How well do first-principles methods describe CuC8H16S4I (I4)?

Volume
- measured: 11.01 Å³/atom (150 K, diffraction)
- calculated, r2SCAN+rVV10: 10.64 Å³/atom